DFT-PBEsol predicts that Y2TeSe (P4mm) (on the lattice of In2TeSe) has an in-plane ρ_0 × λ (⊥ c) of 14.81 10⁻¹⁶ Ω m² and a (ρλ)_c of 22.93 10⁻¹⁶ Ω m².

r²SCAN+D3(BJ) predicts that Pt3TeS3Se2 (P3m1) has a length of lattice vector a of 3.698 angstrom, a cell length c of 15.28 angstrom, a ρ_calc of 8.876 g/cm^3 and a ⟨d_NN⟩ of 2.473 angstrom.

hybrid DFT (HSE06) predicts that Ag2AsPSr2 (P-6m2) has a calculated minimum direct band gap of 0.562 eV and a m_h* (harmonic average over directions) of 0.092 m_e.

DFT (r2SCAN) gives Ca4Sc4Ga2O13 (I-42m) a volume per atom of 17.2 Å³ per atom.

DFT-PBEsol gives La4Fe2Zn2BC (I4/mmm) a volume per atom of 20.8 Å³ per atom.

mBEEF gives Pb4SSe2Te (R3m) (at 2 GPa) a calculated minimum direct band gap of 0.711 eV.

vdW-DF-cx predicts that AlAs3GaIn (Cm) (remark: doubtful: it includes the strain energy of another functional's geometry) has an E_f of -0.32 eV atom⁻¹.

PET-OMat-S (machine-learned potential) predicts that AlHf4Ni (I422) has a C44 of 31.96 GPa, a ν_H of 0.397, a speed of sound (longitudinal, polycrystalline) of 3.494 km/s, a speed of sound (shear waves, polycrystal) of 1.445 km/s and a θ_D^el of 182.2 K.

hybrid DFT (HSE06) predicts that Ni3Sb (I4/mmm) has a DOS within ~0.2 eV of E_F of 0.478 states/eV per atom, an avg. Fermi velocity v_F of 6.872 10⁵ m/s, a VRH shear modulus G of 42.83 GPa, a VRH-averaged elastic modulus E of 119.4 GPa, a C11 of 252.7 GPa and a C12 of 120.9 GPa.

GW (G₀W₀@r²SCAN) gives CsRb2Au3As2 (R-3m) a calculated minimum direct band gap of 1.905 eV.

DFT (LDA) gives AsIn3S3 (Cm) (+1.5% uniaxial deformation along [001]) a calculated band gap E_g of 0.00 eV.

optB88-vdW gives 2H-CuAlO2 (P63/mmc) (+1.6% biaxial strain in the (10-10) plane) a volume per atom of 10.4 Å³ per atom. Experimentally, unstrained CuAlO2 (P63/mmc) has a volume of 9.99 Å³/atom (diffraction).

DFT (r2SCAN) predicts that MgAuIn (F-43m) has an E_f of -0.46 eV atom⁻¹.

hybrid DFT (HSE06) predicts that vanadium aluminum carbide MAX phase (P63/mmc) (-3% uniaxial deformation along [11-20]) has a lowest optical phonon frequency at Γ (imaginary shown as negative) of 114.2 cm⁻¹.

DFT (r2SCAN) gives yttrium indium oxide (R3c) a m_h* (harmonic average over directions) of 2.113 m_e, a highest zone-center phonon frequency of the computed cell of 595.2 cm⁻¹ and a ΔE_mix vs. R-3c In2O3 and R-3c Y2O3 of 10.89 meV/atom.

PET-OMat-S (machine-learned potential) predicts that Fe2MnTi3 (P4/mmm) (remark: without LO-TO splitting) has a highest optical phonon frequency at Γ of 357 cm⁻¹.

hybrid DFT (HSE06) gives Al3CuPtRu (I4/mmm) (remark: doubtful: the cell and its end members may not have kept one structure) a ΔE_mix vs. P4/mmm Ru2CuAl3 and P4/mmm Pt2CuAl3 of -36.94 meV/atom.

PBEsol+DMFT predicts that TaPd2 (Cmcm) (+0.8% biaxial strain in the (001) plane) has a calculated band gap E_g of 0.00 eV.

vdW-DF-C09 predicts that HfS3TeZr (Cm) (remark: doubtful: it includes the strain energy of another functional's geometry) has an E_f of -1.58 eV atom⁻¹.

hybrid DFT (HSE06) gives Ti2Si (I4/mcm) a calculated band gap E_g of 0.00 eV.

DFT-PBEsol predicts that Ge2MgS2Se (Immm) has a lowest optical phonon frequency at Γ (imaginary shown as negative) of -92.21 cm⁻¹.

TM gives BiS2Ti (P-6m2) (in the TiBiSe2 lattice) a calculated band gap E_g of 0.00 eV.

DFT (r2SCAN) predicts that CuAlF6 (R-3) has a calculated band gap E_g of 2.00 eV.

DFT (r2SCAN) predicts that K3SSc3Se2Te3 (Cm) has a calculated band gap E_g of 1.17 eV.

ωB97X gives AsCuK5Sb (R3m) a calculated minimum direct band gap of 5.318 eV.

r²SCAN+SOC predicts that PPt3Y (P4mm) ((001)-plane biaxial strain: -1%) has a volume per atom of 17.1 Å³ per atom.

DFT (r2SCAN) gives Co3TaTi4 (P4/mmm) (+1.6% uniaxial deformation along [110]) (remark: without LO-TO splitting) a highest optical phonon frequency at Γ of 322 cm⁻¹.

DD-r²SCANH gives monoclinic arsenic telluride a calculated band gap E_g of 0.59 eV. As measured, it has a band gap of 1.0 eV (298 K).

MACE-MPA-0 (machine-learned potential) predicts that Ag2O4SiZn (I-42m) has a C44 of 28.77 GPa, a ν_H of 0.359, a speed of sound (longitudinal, polycrystalline) of 5.038 km/s, a speed of sound (shear waves, polycrystal) of 2.361 km/s and a θ_D^el of 332.1 K.

PET-OMAD-S (machine-learned potential) gives ZnGa2SnN4 (Pmm2) a lowest optical phonon frequency at Γ (imaginary shown as negative) of 111.6 cm⁻¹.

optB86b-vdW gives SSiTe (R-3m) ((0001)-plane biaxial strain: +1.5%) a volume per atom of 23.0 Å³ per atom.

DFT-PBEsol predicts that MgAu2Se4 (I41/a) (remark: without LO-TO splitting) has a highest optical phonon frequency at Γ of 244 cm⁻¹.